According to DFT-PBE, zirconium orthogermanate (No. 31) ((100) plane strained biaxially by -1.5%) has a volume of 11 Å³/atom. When unstrained ZrGeO4 (I41/a) is measured, the volume is 10.41 Å³/atom (diffraction).

At the DFT-r2SCAN level, Cu₃Ni₄Co₃ (No. 156) ((0001) plane strained biaxially by -2%) shows a volume of 11 Å³/atom.

At the DFT-PBEsol level, rhombohedral Sb (R-3m) shows a volume of 30 Å³/atom. In the lab, it shows a volume of 29.99 Å³/atom (78 K, diffraction).

According to DFT-PBEsol, Ni₆Pd₂Ge₇Si (No. 6) ((001) plane strained biaxially by -0.5%) has a volume of 14 Å³/atom.

At the EAM (force field) level, WMo3 (P2/m) (-1.5% biaxial strain in the (001) plane) shows a volume of 15 Å³/atom.

At the rigid-ion Morse (force field) level, Ti₃SrBa₂O₉ (No. 99) ((001) plane strained biaxially by -2.4%) (remark: doubtful) shows a volume of 12 Å³/atom.

According to PBE+D3(BJ), Al₂AsBi (No. 156) has a volume of 27 Å³/atom.

At the GFN1-xTB (tight binding) level, Ga₆N₅As (No. 156) shows a volume of 15 Å³/atom.

According to DFT-r2SCAN, Nb₃Hf₃C₂N₄ (No. 12) (C2/m chemical order, 33% hetero-pairs) has a volume of 11 Å³/atom.

At the PET-MAD-S 1.6 (machine-learned potential) level, Nb₂Si₃C₅ (No. 160) (under 2 GPa) shows a volume of 12 Å³/atom.

According to PET-OMAD-S (machine-learned potential), HgCdSTe (No. 160) ((0001) plane strained biaxially by -3%) has a volume of 29 Å³/atom.

At the DFT-PBE level, Ag2IBr (P4/nmm) shows a volume of 27 Å³/atom.

At the SevenNet-l3i5 (machine-learned potential) level, VNbTa₂O₁₀ (No. 6) (uniaxial strain ε = -0.75% along [001]) shows a volume of 14 Å³/atom.

According to DFT-PBEsol, Nb₃SnPb₂O₉ (No. 164) has a volume of 13 Å³/atom.

According to MACE-MPA-0 (machine-learned potential), La3ScAl2O9 (Cmmm) has a volume of 12 Å³/atom.

According to DFT-PBEsol, Al4GaN5 (R-3m) has a volume of 9 Å³/atom.

According to DFT-PBE, BaTaSbO6 (F-43m) has a volume of 14 Å³/atom.

At the MACE-MPA-0 (machine-learned potential) level, AlY₄N₅ (No. 12) shows a volume of 14 Å³/atom.

According to r2SCAN+D3(BJ), matlockite-type bismuthyl iodide ((001) plane strained biaxially by -0.8%) has a volume of 24 Å³/atom. Measurements on unstrained BiOI (P4/nmm) find a volume of 24.16 Å³/atom (diffraction).

According to SevenNet-0 (machine-learned potential), TiSiC2 (P63mc) has a volume of 12 Å³/atom.

According to PBE+U, Co3Nb2O8 (C2/c) has a volume of 13 Å³/atom.

According to PET-OMat-S (machine-learned potential), gray tin (elemental tin) ((001) plane strained biaxially by +1.5%) has a volume of 37 Å³/atom. In experiments on unstrained Sn (Fd-3m), the volume is 34.19 Å³/atom (diffraction).

According to DFT (LDA), Tl₂Ba (No. 194) ((0001) plane strained biaxially by +1%) has a volume of 32 Å³/atom.

According to r2SCAN+D4, AsF5 (I4/m) (+1.6% biaxial strain in the (001) plane) has a volume of 13 Å³/atom. In experiments on unstrained AsF5 (P63/mmc), the volume is 15.42 Å³/atom (diffraction).

According to DFT-PBE, Co₃RuSi₈ (No. 65) (under 5 GPa) has a volume of 13 Å³/atom.

At the DFT (LDA) level, L12 YAl3 (Pm-3m) shows a volume of 18 Å³/atom.

According to DFT-PBEsol, In₂SbBi (No. 160) ((0001) plane strained biaxially by -0.8%) has a volume of 36 Å³/atom.

At the SevenNet-l3i5 (machine-learned potential) level, VFe2Al (Fm-3m) (-1% biaxial strain in the (110) plane) shows a volume of 12 Å³/atom.

At the DFT (LDA) level, Mn6PtNiN2 (P4/mmm) (-2.4% biaxial strain in the (001) plane) shows a volume of 9 Å³/atom.

At the SevenNet-0 (machine-learned potential) level, niobium(IV) oxide (No. 225) (under 6 GPa) shows a volume of 10 Å³/atom. In the lab, NbO2 (I41/a) at ambient pressure shows a volume of 11.69 Å³/atom (diffraction).

At the DFT (LDA) level, Zn₅V₄ (No. 139) shows a volume of 13 Å³/atom. Experimentally, Zn5V4 (I4/mmm) has a volume of 14.22 Å³/atom (diffraction).

At the PBE+D3(BJ) level, PtSnS₂Se₂ (No. 156) shows a volume of 22 Å³/atom.